Computed values

- ordered Cd0.5Hg0.5S in R3m, at a pressure of 6 GPa: r²SCAN+D3(BJ)-ATM calculated smallest valence-to-conduction band gap at the same k-point 0.585 eV
- diamond cubic elemental tin, ε_biax = +1% in the (110) plane, all other strains zero: LDA (remark: without LO-TO splitting) highest phonon wavenumber at q = 0 (without LO–TO splitting) 188 cm-1; vs expt.: Sn (alpha-Sn, diamond structure, Fd-3m): highest zone-centre phonon 197 cm⁻¹ (film, Raman spectroscopy)
- rutile-type ruthenia, (001) in-plane biaxial strain of -0.75%: mBEEF atomic volume 10 Å^3/atom; vs expt.: unstrained RuO2 (P42/mnm): volume 10.46 Å³/atom (diffraction)
- NbNiPd in I4mm: r2SCAN (remark: doubtful: differences from other cells or methods may come from unequal k-meshes, smearings or other settings; without LO-TO splitting) highest phonon wavenumber at q = 0 (without LO–TO splitting) 219 cm-1
- PNO in I2_12_12_1, -0.8% strain applied along the [100] axis: r²SCAN+D4 static k value 6
- InAlTe3 in Cc: PBEsol ΔE_f -0.3 eV per atom
- BVO4 in I4_1/amd, at the lattice parameters of BTaO4: HSE06 calculated band gap 2.0 eV
- HfZrTaNbGe2 in C2/c: r2SCAN crystal density 10.34 g/cm3, mean nearest-neighbour (NN) spacing 2.765 Å, unit cell dimension a 5.457 Å, lattice parameter b 14.86 Å, unit-cell edge length c 5.457 Å, interaxial angle β in the conventional cell 90.92 °